DFT results

formula & symmetry & system & experiment & theory & remark & result \\
\hline
Co4NiSi10 & I4/m & -2.25% biaxial strain parallel to (001), zero out-of-plane strain & - & PBEsol & - & near-Fermi-level density of states (DOS, window half-width ≈ 0.4 eV) 0.264 states/eV per atom; average in-plane stress (tensile positive) -10.49 GPa \\
Au9HgSn2 & C2 & (001) biaxial strain, ε = +3% & - & LDA & - & near-Fermi-level density of states (DOS, window half-width ≈ 0.4 eV) 0.298 states/eV per atom \\
CoNi3Si8 & Pm-3m & - & - & WC & doubtful & near-Fermi-level density of states (DOS, window half-width ≈ 0.4 eV) 0.168 states/eV per atom \\
YTaO4 (yttrium tantalate) & P-4m2 & - & - & LDA & - & softest optical mode frequency at q = 0 (negative if unstable) -157.4 1/cm \\
CsMgF3 (cesium magnesium fluoride) & Pm-3m & (001) biaxial strain, ε = +1.6% & - & PBE & - & computed minimum direct band gap 6.910 eV \\
TiTaRu2 & P4/mmm & - & - & PBE & - & ΔEf -0.5 eV/atom \\
ordered Ge0.5Si0.5O2 & C2221 & - & - & GLLB-SC & - & hole effective mass (harmonic mean over directions) 2.559 m0 \\
Ge2N2O & Cmc21 & - & a = 9.312, b = 5.755, c = 5.105 Å (diffraction, on the paper's own axes) & PBEsol & - & crystal density 4.539 g/cm^3; cell length a 9.343 Å; unit-cell parameter b 5.783 Å; lattice constant c 5.126 Å \\
ZrGeO4 & P-4m2 & - & - & LAK & doubtful & hole effective mass (harmonic mean over directions) 1.573 m0 \\
Fe2RhCo & Cmmm & - & - & PBEsol & - & V/N 12 Å³ per atom \\
MoReS2Se2 & P-6m2 & -1.6% biaxial strain in the (0001) plane & - & r2SCAN & - & near-Fermi-level density of states (DOS, window half-width ≈ 0.2 eV) 0.303 states/eV per atom \\
GaAs (gallium(III) arsenide) & - & (110) biaxial strain, ε = -1% & unstrained GaAs (zincblende, F-43m): band gap 1.4 eV & GW (G0W0 from PBE) & - & computed VBM–CBM gap 1.1 eV \\
KLaSn2O6 & P4/mmm & (001) biaxial strain, ε = +1.6% & - & MACE-MPA-0 (machine-learned potential) & - & E(ε) − E(0) 6.007 meV/atom; average in-plane stress (tensile positive) 4.237 GPa \\
ordered Sn0.5Si0.5O2 & F-43m & at 2 GPa & - & r2SCAN0 & - & computed minimum direct band gap 6.255 eV \\
SiO2 & P6322 & +1.2% biaxial strain in the (10-10) plane & unstrained SiO2 (amorphous, fused silica): band gap 9.0 eV (298 K) & GLLB-SC & - & computed VBM–CBM gap 9.8 eV \\
ordered Cs0.5Rb0.5Cl0.75Br0.25 & P4mm & (100) biaxial strain, ε = +1.6% & - & PBE & - & E(ε) − E(0) 1.344 meV/atom; average in-plane stress (tensile positive) 0.359 GPa \\